[PBE] PdZn (space group No. 123), in the NiZn lattice: bulk modulus B = 331 GPa
[PBEsol] zinc-blende aluminium antimonide, +3% biaxial strain parallel to (110): atomic volume = 30.4 Å^3/atom [lab value: unstrained AlSb (F-43m): volume = 28.86 Å³/atom (diffraction)]
[TASK] wurtzite cadmium monosulfide (space group No. 186), under an applied pressure of 4 GPa: me* = 0.22 m_e [lab value: CdS (P63mc) at ambient pressure: electron mass = 0.2 m_e (0 K)]
[PBEsol] AlB2N3 (space group No. 119), -1.6% biaxial strain parallel to (001): length of lattice vector a = 2.664 Å, lattice constant c = 12.03 Å, mass per unit volume = 3.527 g/cm³, avg. NN distance rNN = 1.632 Å, minimum first-shell distance around B = 1.592 Å, maximum distance from B to its first-shell neighbors = 1.603 Å
[PBEsol] Hf2Au (space group I4/mmm): stiffness matrix element C13 = 125.0 GPa, stiffness matrix element C33 = 190.2 GPa, stiffness matrix element C44 = 83.35 GPa, Poisson's ratio (Voigt–Reuss–Hill average) = 0.317, isotropic aggregate VP = 3.848 km/s, aggregate shear-wave velocity VS = 1.992 km/s
[PBE] Nb2AlC MAX phase, +2.4% [0001] uniaxial strain: DOS near EF (about ±0.2 eV) = 0.411 states/eV per atom, total energy per atom referenced to zero strain = 5.689 meV/atom, uniaxial stress (tension positive) = 5.378 GPa
[PET-MAD-S 1.6 (machine-learned potential)] TiMoGe2 (space group P4mm): bulk modulus B = 144 GPa
[PET-OMAD-S (machine-learned potential)] Sn3SiC4 (space group P-43m): isotropic aggregate VP = 6.505 km/s, aggregate shear-wave velocity VS = 3.746 km/s, ΘD (elastic) = 509.9 K
[PBEsol] wurtzite BP (space group P63mc), -2.4% biaxial strain in the (11-20) plane: atomic volume = 11.1 Å^3/atom [lab value: unstrained BP (F-43m): volume = 11.77 Å³/atom (diffraction)]
[PET-OMAD-S (machine-learned potential)] AlB2-type YB2 (space group P6/mmm), at 4 GPa: bulk modulus B = 169 GPa
[r2SCAN] WTaNb2C4 (space group P4/mmm), on the lattice of HfTaNb2C4 (remark: doubtful): DOS near EF (about ±0.2 eV) = 0.395 states/eV per atom
[PBEsol] antifluorite Li2Te (space group Fm-3m): Poisson's ratio (Voigt–Reuss–Hill average) = 0.219, isotropic aggregate VP = 3.863 km/s, aggregate shear-wave velocity VS = 2.317 km/s, ΘD (elastic) = 271.0 K
[LDA] YNi2 (space group Fd-3m): bulk modulus B = 147 GPa
[HSE06@PBE] wurtzite AlN (space group P63mc): calculated minimum direct band gap = 5.526 eV [lab value: band gap = 6.2 eV (adamantine, 300 K)]
[LDA] ZrCoBi (space group No. 216): directionally averaged hole effective mass (harmonic mean) = 1.174 m_e
[GLLB-SC] CaMg2Bi2 (space group No. 164): me* = 0.07 m_e
[r2SCAN+rVV10] brucite MgH2O2 (space group P-3m1), +1% biaxial strain in the (0001) plane: atomic volume = 7.9 Å^3/atom [lab value: unstrained MgH2O2 (P-3m1): volume = 8.15 Å³/atom (diffraction)]
[PBEsol] GaAlSb2 (space group No. 166): mass per unit volume = 6.078 g/cm³, avg. NN distance rNN = 2.845 Å, length of lattice vector a = 3.981 Å, lattice constant c = 20.32 Å, average nearest-neighbor distance at the 6-coordinate Sb site = 2.855 Å
[PET-OMAD-S (machine-learned potential)] cubic gallium monoarsenide: atomic volume = 22.7 Å^3/atom [lab value: volume = 22.59 Å³/atom (diffraction)]
[MS2] GaBAs2 (space group No. 115): atomic volume = 17.9 Å^3/atom
[PET-OMAD-S (machine-learned potential)] hcp Sc (space group P63/mmc), -3% uniaxial strain along [0001]: atomic volume = 23.3 Å^3/atom [lab value: unstrained Sc (P63/mmc): volume = 24.97 Å³/atom (diffraction)]
[PET-OMat-S (machine-learned potential)] half-Heusler ScAuSn (space group No. 216), under an applied pressure of 1.5 GPa: Tr(κL)/3 at 300 K = 8.846 W/m·K, lattice thermal conductivity (κxx + κyy + κzz)/3 at 300 K with one isotope per element = 8.916 W/m·K [lab value: ScAuSn (F-43m) at ambient pressure: thermal conductivity = 11 W/(m K) (polycrystal, 295 K, less the electrons' part, flash diffusivity with Dulong-Petit heat capacity)]
[PBEsol] LaPO4 (space group I41/amd): mass per unit volume = 4.766 g/cm³, avg. NN distance rNN = 1.703 Å, length of lattice vector a = 7.200 Å, lattice constant c = 6.289 Å, average nearest-neighbor distance at the 8-coordinate La site = 2.482 Å [lab value: LaPO4 (monazite, P21/c): density = 5.08 g/cm³ (calculated from cell)]
[optB86b-vdW] Ti2VCN2 (space group I4/mmm): DOS near EF (about ±0.2 eV) = 0.415 states/eV per atom